At the HSE06+D3 level, copper(I) dicyanamide in Cmcm ((001)-plane biaxial strain: -2%) shows a calculated smallest valence-to-conduction band gap at the same k-point of 3.969 eV. At the vdW-DF-C09 level, BaTiS3 in R-3c (on the lattice of BaHfS3) (remark: doubtful: the gap is so narrow that the bands may be crossed or inverted) shows a calculated smallest valence-to-conduction band gap at the same k-point of 0.093 eV. Experiment gives unstrained BaTiS3 (hexagonal room-temperature phase, P63cm) a band gap of 0.3 eV (300 K, scanning tunnelling spectroscopy). According to hybrid DFT (HSE06), ZnMgO2 in R3m ((0001)-plane biaxial strain: -0.5%) has a calculated smallest valence-to-conduction band gap at the same k-point of 3.191 eV. When ZnMgO2 (alloy, P63mc) is measured, the band gap is 4.5 eV (film). At the evGW@r²SCAN level, Ba3Sc4O9 in R3 (on the lattice of Ba3Y4O9) shows a calculated smallest valence-to-conduction band gap at the same k-point of 5.827 eV. At the hybrid DFT (HSE06) level, α-cristobalite germanium dioxide (uniaxially strained by +1.5% along [100]) shows a calculated smallest valence-to-conduction band gap at the same k-point of 5.532 eV. When unstrained GeO2 (rutile, P42/mnm) is measured, the band gap is 4.68 eV (10 K, optical absorption). According to SCAN, NaLuO2 in P63/mmc (at 2 GPa) has a calculated smallest valence-to-conduction band gap at the same k-point of 4.207 eV. According to hybrid DFT (HSE06), AlGa2InP4 in P-4m2 ((001)-plane biaxial strain: -0.5%) has a calculated smallest valence-to-conduction band gap at the same k-point of 2.191 eV. At the HSE03 level, Ga2BAs3 in P3m1 shows a calculated smallest valence-to-conduction band gap at the same k-point of 0.589 eV. According to CAM-B3LYP, LaTeF in R-3m has a calculated smallest valence-to-conduction band gap at the same k-point of 5.010 eV. At the hybrid DFT (HSE06) level, Ga3BP4 in R3m (uniaxially strained by -1% along [0001]) shows a calculated smallest valence-to-conduction band gap at the same k-point of 1.543 eV. According to SCAN0, Hg4SSeTe2 in P-42m (remark: doubtful: the run may have ended in a false, metastable or unconverged electronic or spin state) has a calculated smallest valence-to-conduction band gap at the same k-point of 0.461 eV. At the hybrid DFT (HSE06) level, Hf3GeO8 in P-43m shows a calculated smallest valence-to-conduction band gap at the same k-point of 6.136 eV. According to DFT (PBEsol), CdSiN2 in I-42d (pressure: 5 GPa) has a calculated smallest valence-to-conduction band gap at the same k-point of 2.440 eV. According to hybrid DFT (HSE06), w-boron nitride in P63mc (shear strain of +1.5% between the [11-20] and [1-100] directions) has a calculated smallest valence-to-conduction band gap at the same k-point of 9.941 eV, a strain energy of 1.756 meV/atom and a shear stress component of 6.431 GPa. Experimentally, BN (hexagonal (h-BN), P63/mmc) has a smallest direct gap of 6.45 eV (film, doped, 300 K, photocurrent excitation spectroscopy). According to optB88-vdW, ZrIn2F6 in P-3m1 ((0001)-plane biaxial strain: -3.6%) has a calculated smallest valence-to-conduction band gap at the same k-point of 3.904 eV. According to vdW-DF3-opt1, CsMg4PAs2 in P4/mmm (+1% biaxial strain in the (100) plane) has a calculated smallest valence-to-conduction band gap at the same k-point of 1.315 eV.